Calculated properties

hexagonal Sr$_{2}$AgPdAu$_{8}$ in P$\bar{6}$m2, (1+1) SL by MS-B86bl (remark: doubtful) => average DOS within approximately ±0.4 eV of the Fermi level 0.300 states/eV per atom
cubic Fe$_{3}$Al in Pm$\bar{3}$n by r²SCAN => average DOS within approximately ±0.4 eV of the Fermi level 0.567 states/eV per atom, spin polarisation near the Fermi level -33.32 %, maximum local spin moment 2.648 μB [experimental value: Fe3Al (DO3, Fm-3m): ordered moment = 2.16 μB (for Fe, 298 K, Fe_II site (8 Fe neighbours), spin moment, neutron diffraction)]
hexagonal MnB$_{2}$ in P6/mmm by LDA+SOC (remark: not the ground state) => average DOS within approximately ±0.4 eV of the Fermi level 0.407 states/eV per atom, maximum local spin moment 1.607 μB, magnitude of the largest atomic orbital magnetic moment 0.002 μB [experimental value: ordered moment = 2.6 μB (powder, for Mn, neutron diffraction)]
CoIrPt2Cu2 in C2/m, 1 + 1 superlattice by r²SCAN => average DOS within approximately ±0.4 eV of the Fermi level 0.696 states/eV per atom, spin polarisation near the Fermi level -37.46 %, maximum local spin moment 2.143 μB